Computed values

We ran rVV10 on SrH2S2 (P-3m1) and found that its cell volume per atom is 21.6 A^3/atom.

When TcPdO4 (P21/c) (-1.5% biaxial strain in the (001) plane) is calculated with DFT (PBEsol), the cell volume per atom is 10.7 A^3/atom.

When GeF2 (germanium difluoride) (P4/nmm) is calculated with r2SCAN meta-GGA, the cell volume per atom is 12.5 A^3/atom. Measurements on GeF2 (P212121) find a volume of 16.73 Å³/atom (diffraction).

When Ir3Rh3Pt2Al8 (Fmm2) (Fmm2 order with 71% unlike pairs) is calculated with r2SCAN meta-GGA, the cell volume per atom is 13.6 A^3/atom.

When MnAsS4 (C2/m) (spins parallel) is calculated with rev-vdW-DF2, the cell volume per atom is 18.9 A^3/atom.

We ran SevenNet-0 (machine-learned potential) on YSc6InN8 (C2/m) (+1% biaxial strain in the (001) plane) and found that its cell volume per atom is 12.3 A^3/atom.

We ran DFT (PBEsol) on Ba4CdO5 (I4/m) and found that its cell volume per atom is 19.0 A^3/atom.

When Ru2CuAl6 (C2/m) is calculated with vdW-DF-cx, the cell volume per atom is 14.0 A^3/atom.

When Rh2B3 (P6_3/mmc) is calculated with DFT-LDA, the cell volume per atom is 9.5 A^3/atom.

When Ge2SiC (R-3m) is calculated with GFN1-xTB (tight binding), the cell volume per atom is 18.9 A^3/atom.

When MnCoPtAl (F-43m) (-1% biaxial strain in the (110) plane) is calculated with SevenNet-l3i5 (machine-learned potential), the cell volume per atom is 13.2 A^3/atom.

We ran DFT (PBEsol) on Sc3Ni2Ag3 (P-62m) and found that its cell volume per atom is 16.8 A^3/atom.